Simulation summary

Q: What does DFT (LDA) give for rhombohedral Bi<sub>2</sub>Te<sub>3</sub> (R-3m) ((0001)-plane biaxial strain: +0.75%)?
A: The atomic volume is 33.4 Å^3/atom.
Measurements on unstrained Bi2Te3 (R-3m) find a volume of 33.87 Å³/atom (diffraction).

Task: estimate the DFT-PBEsol result for antifluorite ReK<sub>2</sub>Br<sub>6</sub> (Fm-3m) ((001)-plane biaxial strain: +2.4%) (remark: not the ground state).
Answer: magnetic moment per atom 0.33 μ_B/atom

Q: What does PBEsol+D3(BJ) give for simple cubic Sb (initial symmetry P21/m)?
A: The atomic volume is 27.3 Å^3/atom.
As measured, it has a volume of 31.55 Å³/atom (diffraction).

Task: estimate the optB88-vdW result for face-centered cubic Pm.
Answer: bulk modulus K 43 GPa
When Pm (P63/mmc) is measured, the bulk modulus is 38 GPa (298 K).

Task: estimate the DFT (LDA) result for antifluorite OsK<sub>2</sub>Br<sub>6</sub>.
Answer: atomic volume 27.3 Å^3/atom
Experiment gives it a volume of 30.35 Å³/atom (diffraction).

Task: estimate the DFT-r2SCAN result for tetragonal Ga<sub>4</sub>Fe<sub>2</sub>WMoGe<sub>4</sub> (I-42m).
Answer: magnetic moment per atom 0.47 μ_B/atom

Q: What does DFT-PBEsol give for YScO3 (P3m1)?
A: The formation energy from the elements is -3.56 eV/atom.

Task: estimate the DFT-PBE result for orthorhombic PdPtSi<sub>2</sub> (Pmc2<sub>1</sub>) ((001)-plane biaxial strain: -3%).
Answer: a-axis length 3.452 Å, cell parameter along the b axis 5.916 Å, cell parameter along the c axis 5.827 Å, mass density 9.984 g/cm³, avg. NN distance r<sub>NN</sub> 2.440 Å and shortest Pt–neighbor distance in the first coordination shell 2.439 Å

Task: estimate the SevenNet-0 (machine-learned potential) result for FeCo2Ni (P4mm).
Answer: formation energy from the elements 0.01 eV/atom

Q: What does DFT-PBEsol give for orthorhombic TiZrHf<sub>2</sub>O<sub>8</sub> (Pmm2)?
A: The calculated band gap E<sub>g</sub> is 2.31 eV.

Q: What does MACE-MPA-0 (machine-learned potential) give for half-Heusler CoZrAs?
A: The atomic volume is 16.6 Å^3/atom.

Q: What does optB86b-vdW give for a two-dimensional structure of SnCaSe<sub>2</sub>Te (constrained to the PbSnSe<sub>2</sub>Te lattice)?
A: The N(E) within ~0.2 eV of E<sub>F</sub> is 0.869 states/eV per atom.

Q: What does DFT-r2SCAN give for tetragonal FeLi<sub>2</sub>Te<sub>2</sub> (P-4m2) (+1% biaxial strain parallel to (001), zero out-of-plane strain) (remark: not the ground state)?
A: The largest local magnetic moment (spin contribution) is 3.488 Bohr magnetons.

Q: What does DFT-PBEsol give for trigonal GaAgCaSb<sub>2</sub> (P3m1) ((0001)-plane biaxial strain: -2%)?
A: The a-axis length is 4.430 Å, the cell parameter along the c axis is 7.500 Å, the mass density is 6.007 g/cm³, the avg. NN distance r<sub>NN</sub> is 2.788 Å, the shortest Ca–neighbor distance in the first coordination shell is 3.066 Å and the distance from calcium to the furthest atom in its first coordination sphere is 4.031 Å.

Q: What does PBE+U give for tetragonal Co<sub>2</sub>Hg<sub>2</sub>OF<sub>6</sub> (I4<sub>1</sub>/amd)?
A: The magnetic moment per atom is 0.00 μ_B/atom.

Q: What does PET-MAD-S 1.6+D3(BJ) (machine-learned potential) give for Cd3S2Se (P3m1) (-1% biaxial strain in the (0001) plane)?
A: The strain energy per atom is 1.446 meV per atom and the mean in-plane stress σ<sub>∥</sub> (positive = tensile) is -0.888 GPa.

Q: What does DFT-PBEsol give for hexagonal Nb<sub>3</sub>Ta<sub>2</sub>N<sub>5</sub> (P-6m2)?
A: The formation energy from the elements is -1.37 eV/atom.

Task: estimate the DFT-PBEsol result for ZrMoCSi (R3m).
Answer: formation energy from the elements -0.45 eV/atom

Q: What does DFT-PBEsol give for a sheet of GaTe (on the lattice of GaSe)?
A: The average electron effective mass is 0.27 mₑ.

Q: What does rev-vdW-DF2 give for ZrSe2 (P-3m1)?
A: The polycrystalline shear modulus in the Voigt-Reuss-Hill approximation is 23.71 GPa, the Hill-averaged Young's modulus is 57.73 GPa, the elastic stiffness coefficient c<sub>11</sub> is 113.2 GPa, the elastic stiffness coefficient c<sub>12</sub> is 23.50 GPa and the elastic stiffness coefficient c<sub>13</sub> is 9.19 GPa.

Q: What does DFT-PBEsol give for tetragonal Cd<sub>2</sub>SeS (P-4m2) ((001)-plane biaxial strain: +0.75%) (remark: without LO-TO splitting)?
A: The highest optical phonon frequency at Γ is 251 cm^-1.

Task: estimate the PET-MAD-S 1.6 (machine-learned potential) result for tetragonal Pb<sub>2</sub>SnGe<sub>3</sub> (I-4m2) (under uniaxial strain of +4.5% in the [100] direction).
Answer: strain energy per atom 10.93 meV per atom and axial stress under uniaxial loading (tensile positive) 2.573 GPa

Q: What does DFT-PBE give for Zn2SSe (P3m1) (at 3 GPa)?
A: The atomic volume is 20.9 Å^3/atom.

Task: estimate the PET-OMAD-S (machine-learned potential) result for rhombohedral Ga<sub>4</sub>C<sub>3</sub> (R-3m).
Answer: min. optical phonon freq. at Γ (imag. as negative) 89.74 cm^-1

Q: What does DFT-PBEsol give for TiHfSi4 (F222)?
A: The formation energy from the elements is -0.62 eV/atom.

Q: What does DFT-PBEsol give for tetragonal BiCdBaF (P4/nmm) (under uniaxial strain of -2% in the [001] direction) (remark: doubtful: the gap is so narrow that the bands may be crossed or inverted)?
A: The calculated band gap E<sub>g</sub> is 0.06 eV.

Task: estimate the DFT-PBEsol result for orthorhombic Zn<sub>4</sub>LaCe (Imm2) ((001)-plane biaxial strain: +0.75%).
Answer: atomic volume 20.5 Å^3/atom

Task: estimate the revTPSS result for monoclinic CoMnB<sub>2</sub> (P2<sub>1</sub>/m).
Answer: calculated band gap E<sub>g</sub> 0.00 eV

Q: What does PET-OMat-S (machine-learned potential) give for orthorhombic SnNiMn<sub>2</sub> (Ama2)?
A: The polycrystalline shear modulus in the Voigt-Reuss-Hill approximation is 69.70 GPa and the Hill-averaged Young's modulus is 155.0 GPa.

Q: What does AM05 give for monoclinic MoCrO<sub>6</sub> (P2<sub>1</sub>/m)?
A: The average electron effective mass is 1.54 mₑ.

Task: estimate the rev-vdW-DF2 result for trigonal PbVCSn (P3m1).
Answer: mass density 8.048 g/cm³, avg. NN distance r<sub>NN</sub> 2.380 Å, a-axis length 3.367 Å, cell parameter along the c axis 24.52 Å and first-shell ⟨d⟩ at the V site 1.975 Å

Task: estimate the DFT-PBEsol result for BaCaO2 (P-6m2).
Answer: elastic stiffness coefficient c<sub>13</sub> 36.01 GPa, elastic stiffness coefficient c<sub>33</sub> 232.8 GPa and elastic stiffness coefficient c<sub>44</sub> 20.93 GPa